EuCuSb (#194) was studied in DFT (PBEsol), where its lattice constant a equals 4.423 Å and its lattice constant c equals 8.221 Å. Measurements on EuCuSb (P63/mmc) find a = 4.507 Å (X-ray diffraction). cadmium germanium phosphide chalcopyrite was studied in r2SCAN meta-GGA, where its lattice constant a equals 5.761 Å, its lattice constant c equals 10.83 Å, its density equals 4.564 g/cm³, its mean distance to the nearest neighbour equals 2.393 Å and its mean distance from Ge to its 4 nearest neighbours equals 2.336 Å. Experiment gives it a = 5.741, c = 10.775 Å (chalcopyrite, 298 K) and a density of 4.48 g/cm³ (chalcopyrite). Within r2SCAN meta-GGA, LaAl2Si2 (#139) is found to have a lattice constant a of 4.145 Å and a lattice constant c of 11.21 Å. A Se_S center in Cd2Hg2STe3 (#160) (substituted fraction x = 1/4) was studied in r2SCAN meta-GGA, where its lattice constant a equals 4.549 Å, its lattice constant c equals 44.37 Å, its mean distance from the doped site to its 4 nearest neighbours equals 2.743 Å and its change in volume per atom equals 0.714 %. Au substituting for Pb (next to 4 S and 2 Se) in Pb2SSe (P4mm) (6.25% Au) was studied in rVV10, where its lattice constant a equals 4.356 Å, its lattice constant c equals 6.092 Å, its mean distance from the doped site to its 6 nearest neighbours equals 3.066 Å and its change in volume per atom equals -0.174 %. An Y_Ta center (site 3 of 3) in 4Ha-tantalum diselenide (doped with 25% yttrium) was studied in r2SCAN+D3(BJ), where its lattice constant a equals 3.509 Å, its lattice constant c equals 26.14 Å, its mean distance from the doped site to its 6 nearest neighbours equals 2.802 Å and its change in volume per atom equals 5.303 %. Within r2SCAN meta-GGA, a substitutional vanadium impurity at the titanium site in Zr2TiSi2 (#127) (substituted fraction x = 1/6) is found to have a lattice constant a of 6.832 Å, a lattice constant c of 3.762 Å, a mean distance from the doped site to its 4 nearest neighbours of 2.683 Å and a change in volume per atom of -0.704 %. Within r2SCAN meta-GGA, Ga substituting for Pt (site 2 of 3) in Sr2Pt4NiGe3 (P-4m2) (25% Ga) is found to have a lattice constant a of 4.311 Å, a lattice constant c of 10.41 Å, a mean distance from the doped site to its 4 nearest neighbours of 2.598 Å and a change in volume per atom of 1.076 %. Within r2SCAN meta-GGA, Pb substituting for Al in K2AlH5 (P4/mmm) (1 in 4) is found to have a lattice constant a of 5.937 Å, a lattice constant c of 3.750 Å, a mean distance from the doped site to its 6 nearest neighbours of 2.084 Å and a change in volume per atom of 7.270 %. Within r2SCAN meta-GGA, VSi2 (vanadium disilicide) (#139) is found to have a lattice constant a of 3.119 Å and a lattice constant c of 7.746 Å. Within r2SCAN meta-GGA, an Ag_Pt center in RuPt2Al4 (#166) (substituted fraction x = 1/8) is found to have a lattice constant a of 4.224 Å, a lattice constant c of 20.66 Å, a mean distance from the doped site to its 11 nearest neighbours of 2.735 Å and a change in volume per atom of 0.816 %. Within r2SCAN meta-GGA, Se substituting for P in Ca2Ni4PAs3 (P-4m2) (1 in 4) is found to have a lattice constant a of 4.109 Å, a lattice constant c of 9.429 Å, a mean distance from the doped site to its 4 nearest neighbours of 2.429 Å and a change in volume per atom of 1.164 %. Within r2SCAN+D3(BJ), a Pt_Ga center (site 1 of 2) in gamma-gallium selenide (#160) (substituted fraction x = 1/14) is found to have a lattice constant a of 3.782 Å, a lattice constant c of 23.64 Å, a mean distance from the doped site to its 4 nearest neighbours of 2.432 Å and a change in volume per atom of -0.505 %. A Na_Pt center in L12 TiPt3 (#221) (substituted fraction x = 1/24) was studied in r2SCAN meta-GGA, where its lattice constant a equals 3.926 Å, its mean distance from the doped site to its 12 nearest neighbours equals 2.797 Å and its change in volume per atom equals 0.398 %. Within r2SCAN+rVV10, Sb2Se2Te (#166) is found to have a lattice constant a of 4.116 Å and a lattice constant c of 29.77 Å. As measured, it has a = 4.105 Å (tetradymite type). Within r2SCAN meta-GGA, TlSn2Br5 (#69) is found to have a lattice constant a of 11.91 Å, a lattice constant b of 11.91 Å and a lattice constant c of 14.61 Å. Within r2SCAN meta-GGA, an As_Ge center in ordered Sn0.4Ge0.2Si0.4 (#2) (substituted fraction x = 1/6) is found to have a lattice constant a of 4.235 Å, a lattice constant b of 5.933 Å, a lattice constant c of 11.00 Å, a mean distance from the doped site to its 4 nearest neighbours of 2.604 Å and a change in volume per atom of 0.493 %. WCr3 (#225) was studied in r2SCAN meta-GGA, where its lattice constant a equals 5.857 Å. Within r2SCAN meta-GGA, a N_C center in α-yttrium dicarbide (substituted fraction x = 1/16) is found to have a lattice constant a of 3.666 Å, a lattice constant c of 6.165 Å, a mean distance from the doped site to its nearest neighbour of 1.298 Å and a change in volume per atom of -0.830 %. SrPdRuGe2 (#119) was studied in r2SCAN meta-GGA, where its lattice constant a equals 4.205 Å and its lattice constant c equals 10.97 Å. CdAl4Sb4S (Cm) was studied in HSE06 hybrid DFT, where its lattice constant a equals 7.511 Å, its lattice constant b equals 4.336 Å and its lattice constant c equals 17.75 Å. Within r2SCAN meta-GGA, AlVO4 (aluminum vanadate) (#63) is found to have a lattice constant a of 5.498 Å, a lattice constant b of 8.069 Å, a lattice constant c of 5.824 Å, a density of 3.648 g/cm³, a mean distance to the nearest neighbour of 1.739 Å and a shortest distance between two atoms of 1.655 Å. Within r2SCAN meta-GGA, Zr5AlSn2 (#15) is found to have a lattice constant a of 12.52 Å, a lattice constant b of 11.23 Å and a lattice constant c of 5.541 Å. 1T-PtS2 (P-3m1) was studied in r2SCAN+rVV10, where its lattice constant a equals 3.553 Å and its lattice constant c equals 5.124 Å. In the lab, it shows a = 3.537 Å (CdI2 type). LaIrAl3 (#107) was studied in DFT (PBEsol), where its lattice constant a equals 4.278 Å and its lattice constant c equals 10.82 Å. SnSi6C2Ge5 (P1) was studied in r2SCAN meta-GGA, where its lattice constant a equals 3.702 Å, its lattice constant b equals 6.500 Å and its lattice constant c equals 11.14 Å. Au substituting for Ir in IrGe4 (P3121) (1 in 6) was studied in r2SCAN meta-GGA, where its lattice constant a equals 6.254 Å, its lattice constant c equals 7.850 Å, its mean distance from the doped site to its 8 nearest neighbours equals 2.686 Å and its change in volume per atom equals 1.208 %. AsNbO4 (Pc) was studied in HSE06 hybrid DFT, where its lattice constant a equals 5.108 Å, its lattice constant b equals 5.488 Å and its lattice constant c equals 5.686 Å. A Cu_Ag center in Mg2La3Ag (#123) (substituted fraction x = 1/4) was studied in r2SCAN meta-GGA, where its lattice constant a equals 3.918 Å, its lattice constant c equals 11.67 Å, its mean distance from the doped site to its 8 nearest neighbours equals 3.233 Å and its change in volume per atom equals -1.006 %. Within r2SCAN meta-GGA, a Sn_Zn center in Ni9ZnSb2 (#123) (substituted fraction x = 1/4) is found to have a lattice constant a of 3.661 Å, a lattice constant c of 10.89 Å, a mean distance from the doped site to its 12 nearest neighbours of 2.591 Å and a change in volume per atom of 0.986 %. Within DFT (PBEsol), a Ge_Cu center in orthorhombic SrCuO2 (substituted fraction x = 1/8) is found to have a lattice constant a of 3.546 Å, a lattice constant b of 15.94 Å, a lattice constant c of 4.009 Å, a mean distance from the doped site to its 4 nearest neighbours of 1.858 Å and a change in volume per atom of 1.033 %. EuPdP (#194) was studied in DFT (PBEsol), where its lattice constant a equals 4.109 Å and its lattice constant c equals 8.100 Å. In experiments on EuPdP (P63/mmc), a = 4.15, c = 8.112 Å (Ni2In type).